hexagonal CsVCl3 (space group P63/mmc) by mBEEF (remark: not the ground state) -> calculated band gap 1.79 eV
Sr2In2Al (space group C2/m), (001) surface, 10.5 Å film by HSE12 -> calculated band gap 0.00 eV
TiO₂-II by vdW-DF-cx -> calculated band gap 2.61 eV [experimental value: TiO2 (Pbcn): band gap = 3.18 eV (powder, nanostructure, valence-loss EELS and UV-VIS diffuse reflectance)]
K₅H₃F₂ (space group No. 12) by HSE06 -> calculated band gap 5.00 eV
AlB₂P₂As(100) surface (space group No. 119), slab thickness = 3.4 Å by HSE12 -> calculated band gap 2.16 eV
Hf₄AuC₂P(112̄0) surface (space group No. 187), slab thickness = 6.6 Å by HSE06 -> calculated band gap 0.00 eV
NaCl-type ErS by HSE06 (remark: not the ground state) -> calculated band gap 0.00 eV
MgPtAgGa(110) surface (space group No. 216), slab thickness = 8.9 Å by HSE06 -> calculated band gap 0.00 eV
BaPd₂Sb₂, (100) surface slab, ~7 Å thick by HSEsol -> calculated band gap 0.00 eV
InAuAs₂ (space group No. 12) by r2SCAN -> calculated band gap 0.00 eV
Ni2As (space group Fm-3m), (111) surface, 9.3 Å film by HSE06 -> calculated band gap 0.00 eV
Ti₂TaCu₆ (space group No. 191) by HISS -> calculated band gap 0.00 eV
BaVAsO₆(112̄0) surface (space group No. 149), slab thickness = 5.0 Å by r2SCAN -> calculated band gap 3.29 eV
orthorhombic SrCuO₂(100) surface, slab thickness = 7.2 Å by HISS -> calculated band gap 0.00 eV [experimental value: SrCuO2 (Cmcm): optical gap = 1.42 eV (roughly, for light polarised along the Cu–O chains, at 300 K, by optical absorption and photoreflectance, on a single crystal)]
Zr₂TiGa₂(100) surface (space group No. 127), slab thickness = 10.5 Å by HISS -> calculated band gap 0.00 eV
Sc₂NO(001) surface (space group No. 15), slab thickness = 11.1 Å by r2SCAN -> calculated band gap 0.00 eV